## (010) laurionite-type HIOPb surface, t_film = 6.3 Å
r2SCAN meta-GGA results
computed smallest direct gap: 3.234 eV

## (11-20) Be2MgP2 surface (space group P-3m1), t_film = 12.7 Å
r2SCAN meta-GGA results
computed smallest direct gap: 1.442 eV

## (110) BrF2KPb surface (space group Cmcm), t_film = 10.8 Å
HSE06 hybrid DFT results
computed smallest direct gap: 4.976 eV

## (100) ordered Mg0.2Cd0.8S surface (space group I-4m2), t_film = 6.2 Å
DFT (PBEsol) results
computed smallest direct gap: 1.853 eV

## (010) F6SrZn2 surface (space group C2/m), t_film = 6.0 Å
HISS results
computed smallest direct gap: 7.838 eV

## (100) Hf2Mg3N6Ti surface (space group C2/m), t_film = 6.6 Å
HSE06 hybrid DFT results
computed smallest direct gap: 1.887 eV

## ordered Hf0.5Zr0.5S1.5Se0.5 (space group C2/m)
MGGAC results
computed smallest direct gap: 1.438 eV

## (010) CuHgIS surface (space group Pna21), t_film = 4.2 Å
DFT (PBEsol) results
computed smallest direct gap: 1.582 eV

## InP, slab model of the (100) surface, ~14 Å thick, outermost P replaced by As
HSE06 hybrid DFT results
computed smallest direct gap: 1.585 eV

## (010) GePdZr surface (space group P21/m), t_film = 3.9 Å
v2-sregTM results
computed smallest direct gap: 0.181 eV

## delafossite AlCuO2 (space group R-3m)
HSE06 hybrid DFT results
computed smallest direct gap: 3.998 eV

## Rb2KRhF6 (space group Fm-3m)
HSE06 hybrid DFT results
computed smallest direct gap: 4.736 eV

## (001) O6Si2Zr surface (space group C2/c), t_film = 5.1 Å
DFT (PBEsol) results
computed smallest direct gap: 3.579 eV

## InAlSe3 (space group R3m), sheet, 1 layer
HSEsol results
computed smallest direct gap: 1.637 eV
harmonic mean of the directional hole effective masses: 0.571 m_e

## S4TeZr (space group P2/m), two-dimensional crystal, thickness 1 layer
HISS+SOC results
computed smallest direct gap: 1.860 eV

## (11-20) Cl6NaTl2Y surface (space group R-3), t_film = 7.5 Å
DFT (PBEsol) results
computed smallest direct gap: 3.916 eV

## (001) Cl3K surface (space group P-1), t_film = 22.8 Å
HSEsol results
computed smallest direct gap: 3.675 eV

## (11-20) ordered AlP0.75As0.25 surface (space group P3m1), t_film = 3.9 Å
r2SCAN meta-GGA results
computed smallest direct gap: 2.725 eV

## AgCl6CsTe (space group P312)
HISS results
computed smallest direct gap: 4.161 eV

## Be2SnSiP4 (space group I-4), (100) surface, 13.1 Å film
HSE06 hybrid DFT results
computed smallest direct gap: 0.507 eV

## (110) As2Cs2In2O surface (space group C2/m), t_film = 12.1 Å
DFT-LDA results
computed smallest direct gap: 0.807 eV

## (001) scheelite-type IO4Rb surface, t_film = 12.9 Å
HSE06 hybrid DFT results
remark: doubtful: two programs disagree under PBEsol
computed smallest direct gap: 4.790 eV

## ordered Mg0.5Zn0.5O (space group I41/amd)
HSEsol results
computed smallest direct gap: 4.768 eV
expt.: Mg0.5Zn0.5O (alloy, P63mc): band gap = 4.5 eV (film)

## Nb2O11W2 (space group R-3m), two-dimensional crystal, thickness 1 layer
HSE06+D3 results
computed smallest direct gap: 3.847 eV

## CsBH4 (space group F-43m), (001) surface, 3.6 Å film
HISS results
computed smallest direct gap: 6.850 eV

## AuCs3Ge4 (space group Pmmn)
HSE06 hybrid DFT results
computed smallest direct gap: 1.479 eV

## (11-20) ordered Ga0.5Al0.5As0.5Sb0.5 surface (space group R3m), t_film = 8.4 Å
HSE03 results
computed smallest direct gap: 1.661 eV

## (001) GaInTe3 surface (space group P21/c), t_film = 11.0 Å
HSEsol+SOC results
computed smallest direct gap: 1.445 eV

## BaCaSi (space group Pnma), (100) surface, 16.9 Å film
HISS+SOC results
computed smallest direct gap: 0.287 eV

## (010) LaO6ScY2 surface (space group Cm), t_film = 5.6 Å
DFT (PBEsol) results
computed smallest direct gap: 2.660 eV

## Ga3N2P (space group Cmc21), (010) surface, 8.8 Å film
r2SCAN+D4 results
computed smallest direct gap: 2.009 eV

## GeAs2 (space group Pbam), sheet, 1 layer
HSE06+D3(BJ) results
computed smallest direct gap: 1.849 eV
harmonic mean of the directional hole effective masses: 0.569 m_e
expt.: bulk GeAs2 (Pbam): band gap = 1.06 eV